Calculated properties

Formula  Space group  Functional  Remark  Result  experiment
trigonal BaSi2  P-3m1, No. 164  PBEsol  -  C13 34.28 GPa; C33 79.64 GPa; C44 53.93 GPa; Poisson's ratio (Voigt–Reuss–Hill average) 0.219; longitudinal sound velocity v_l (polycrystalline) 5.032 km s⁻¹; shear sound speed (polycrystalline) 3.017 km s⁻¹  BaSi2 (Pnma): longitudinal speed of sound = 4.1 km/s (measured sound velocity)
AgGa3P2Se2  P-4m2  PBEsol  -  C13 56.37 GPa; C33 108.0 GPa; C44 32.91 GPa; Poisson's ratio (Voigt–Reuss–Hill average) 0.314; longitudinal sound velocity v_l (polycrystalline) 4.709 km s⁻¹; shear sound speed (polycrystalline) 2.452 km s⁻¹  -
Cd2ScBiO6  R3, No. 146  PBEsol  -  C13 101.2 GPa; C33 175.9 GPa; C44 63.97 GPa; Poisson's ratio (Voigt–Reuss–Hill average) 0.315; longitudinal sound velocity v_l (polycrystalline) 5.576 km s⁻¹; shear sound speed (polycrystalline) 2.896 km s⁻¹  -
HfSc2Au  P4/mmm, No. 123  PBEsol  -  C13 82.93 GPa; C33 104.9 GPa; C44 62.20 GPa; Poisson's ratio (Voigt–Reuss–Hill average) 0.323; longitudinal sound velocity v_l (polycrystalline) 3.894 km s⁻¹; shear sound speed (polycrystalline) 1.992 km s⁻¹  -
HfTiMnIr  P4mm, No. 99  PBEsol  -  C13 145.3 GPa; C33 381.6 GPa; C44 74.51 GPa; Poisson's ratio (Voigt–Reuss–Hill average) 0.316; longitudinal sound velocity v_l (polycrystalline) 5.026 km s⁻¹; shear sound speed (polycrystalline) 2.607 km s⁻¹  -
RbMg4PAs2  P4/mmm, No. 123  optPBE-vdW  -  C13 9.84 GPa; C33 44.03 GPa; C44 8.11 GPa; Poisson's ratio (Voigt–Reuss–Hill average) 0.250; longitudinal sound velocity v_l (polycrystalline) 4.258 km s⁻¹; shear sound speed (polycrystalline) 2.457 km s⁻¹  -
LiInTe2  P-3m1, No. 164  HSE06  -  C13 16.40 GPa; C33 51.40 GPa; C44 8.25 GPa; Poisson's ratio (Voigt–Reuss–Hill average) 0.323; longitudinal sound velocity v_l (polycrystalline) 3.027 km s⁻¹; shear sound speed (polycrystalline) 1.546 km s⁻¹  -
La2ScZn  P4mm, No. 99  HSE06  doubtful: it relaxed to a cell whose proportions differ from the given one's by over 8%  C13 25.68 GPa; C33 52.68 GPa; C44 27.78 GPa; Poisson's ratio (Voigt–Reuss–Hill average) 0.216; longitudinal sound velocity v_l (polycrystalline) 3.572 km s⁻¹; shear sound speed (polycrystalline) 2.149 km s⁻¹  -
AlV3O6  R3, No. 146  PBEsol  not the ground state  C13 -0.45 GPa; C33 200.0 GPa; C44 101.6 GPa; largest local magnetic moment (spin contribution) 1.601 Bohr magnetons; Poisson's ratio (Voigt–Reuss–Hill average) 0.006; longitudinal sound velocity v_l (polycrystalline) 4.873 km s⁻¹  -
MoRuIrO6  P3m1, No. 156  PBEsol  -  C13 211.3 GPa; C33 492.8 GPa; C44 147.7 GPa; largest local magnetic moment (spin contribution) 1.243 Bohr magnetons; Poisson's ratio (Voigt–Reuss–Hill average) 0.356; longitudinal sound velocity v_l (polycrystalline) 6.809 km s⁻¹  -
Sb2CrO2Te3  I4/mmm  PBEsol  -  C13 38.84 GPa; C33 113.0 GPa; C44 11.02 GPa; largest local magnetic moment (spin contribution) 3.054 Bohr magnetons; Poisson's ratio (Voigt–Reuss–Hill average) 0.366; longitudinal sound velocity v_l (polycrystalline) 3.740 km s⁻¹  -
Fe2Co3Sn  P-3m1  HSE06  -  C13 86.79 GPa; C33 298.5 GPa; C44 88.70 GPa; largest local magnetic moment (spin contribution) 3.361 Bohr magnetons; Poisson's ratio (Voigt–Reuss–Hill average) 0.252; longitudinal sound velocity v_l (polycrystalline) 5.772 km s⁻¹  -
Sc2SiGeTe6  R3  HSE06+D3(BJ)  -  C13 15.44 GPa; C33 44.52 GPa; C44 18.65 GPa; Poisson's ratio (Voigt–Reuss–Hill average) 0.216  -
MgCrBr6  R-3, No. 148  PBEsol  -  C13 21.74 GPa; C33 61.74 GPa; C44 18.79 GPa; largest local magnetic moment (spin contribution) 2.428 Bohr magnetons; Poisson's ratio (Voigt–Reuss–Hill average) 0.263; longitudinal sound velocity v_l (polycrystalline) 3.471 km s⁻¹  -
Nb2CSb  R-3m, No. 166  PBEsol  -  C13 144.0 GPa; C33 260.0 GPa; C44 38.48 GPa; isotropically averaged Drude plasma energy 5.175 eV; bare in-plane plasma frequency ω_p,ab 5.269 eV; intraband plasma frequency ω_p (E ∥ c) 4.982 eV  -
VFe4  I4/mmm  PBEsol  doubtful  C13 150.9 GPa; C33 318.8 GPa; C44 108.6 GPa; largest local magnetic moment (spin contribution) 2.449 Bohr magnetons; Poisson's ratio (Voigt–Reuss–Hill average) 0.297; longitudinal sound velocity v_l (polycrystalline) 6.519 km s⁻¹  -